{"compound": "Pd4Gd4Ge3", "space_group": "C2/c, No. 15", "method": "PBE+U", "calculated band gap on the k-point mesh, which may exceed the true gap (0 if below 0.1 eV) [eV]": 0.00}
{"compound": "orthorhombic IrSi", "system": "shear strain of +4.5% between the [100] and [010] directions", "method": "MACE-MPA-0 (machine-learned potential)", "remark": "without LO-TO splitting", "highest optical phonon frequency at Γ [cm⁻¹]": 443}
{"compound": "w-InN", "method": "PET-OMAD-S+D3(BJ) (machine-learned potential)", "remark": "without LO-TO splitting", "highest optical phonon frequency at Γ [cm⁻¹]": 571, "experiment": "InN (F-43m): highest zone-centre phonon 457 cm⁻¹ (film, Raman scattering)"}
{"compound": "Si5GeN8", "space_group": "Pm", "method": "PET-MAD-S 1.6 (machine-learned potential)", "V/N [Å³/atom]": 10.7}
{"compound": "simple cubic As", "method": "r²SCAN", "cell length a [Å]": 2.707, "mass density [g/cm3]": 6.274, "mean nearest-neighbor separation [Å]": 2.707, "experiment": "As (A7, R-3m): density 5.72 g/cm³ (298 K)"}
{"compound": "ordered Ge1.5Si1.5N4", "space_group": "Cc, No. 9", "system": "shear strain of +4.5% between the [010] and [001] directions", "method": "PBEsol", "elastic strain energy [meV per atom]": 7.049, "τ_shear [GPa]": 4.368}
{"compound": "HfB2", "space_group": "P6/mmm, No. 191", "system": "at the lattice parameters of AlB2", "method": "PET-OMAD-S (machine-learned potential)", "arithmetic mean of the Voigt and Reuss shear moduli [GPa]": 309.9, "polycrystalline Young's modulus (Hill) [GPa]": 743.9, "stiffness matrix element C11 [GPa]": 840.5, "stiffness matrix element C12 [GPa]": 145.5, "stiffness matrix element C13 [GPa]": 286.1, "stiffness matrix element C33 [GPa]": 612.2, "experiment": "unstrained HfB2 (P6/mmm): shear modulus 223 GPa (ceramic), Young's modulus 500 GPa (polycrystal)"}
{"compound": "Ga2Ca", "space_group": "P6/mmm, No. 191", "system": "initially P-3m1", "method": "r²SCAN", "DOS at E_F [states/eV per atom]": 0.425, "average Fermi velocity [10⁵ m/s]": 7.279}
{"compound": "PbSiCS", "space_group": "R3m, No. 160", "system": "2 GPa", "method": "HSE06@PBE", "calculated energy gap [eV]": 1.33}
{"compound": "SnAuIn3", "space_group": "Cm, No. 8", "method": "PBE", "density of states within about 0.2 eV of the Fermi energy [states/eV per atom]": 0.441}
{"compound": "TlSe-type InTlTe2", "method": "r²SCAN", "formation energy from the elements [eV per atom]": -0.49}
{"compound": "HfSi", "space_group": "Cmmm, No. 65", "method": "r²SCAN", "mass density [g/cm3]": 9.817, "mean nearest-neighbor separation [Å]": 2.702, "cell length a [Å]": 3.867, "b-axis lattice constant [Å]": 4.788, "unit-cell edge length c [Å]": 3.774, "average Hf-site bond length (12 nearest neighbors) [Å]": 2.943, "experiment": "HfSi (Pnma): density 10.28 g/cm³ (X-ray)"}
{"compound": "ReSeO6", "space_group": "P6/mmm, No. 191", "method": "PBEsol", "remark": "doubtful", "density of states within about 0.4 eV of the Fermi energy [states/eV per atom]": 0.187}
{"compound": "CdTe", "space_group": "P63mc, No. 186", "method": "PBE", "calculated energy gap [eV]": 0.75, "experiment": "CdTe (zinc blende, F-43m): band gap 1.5 eV"}
{"compound": "Ga2PAs", "space_group": "Pmn21", "method": "HSEsol", "calculated energy gap [eV]": 1.63, "experiment": "GaP0.5As0.5 (alloy, F-43m): band gap 2.05 eV"}
{"compound": "NbO2", "space_group": "C2/m, No. 12", "system": "uniaxial strain ∥ [001]: -4.5%", "method": "PBEsol", "remark": "doubtful: the average over energy may be far from the value at the Fermi level itself, and can even change the other way", "density of states within about 0.4 eV of the Fermi energy [states/eV per atom]": 0.311}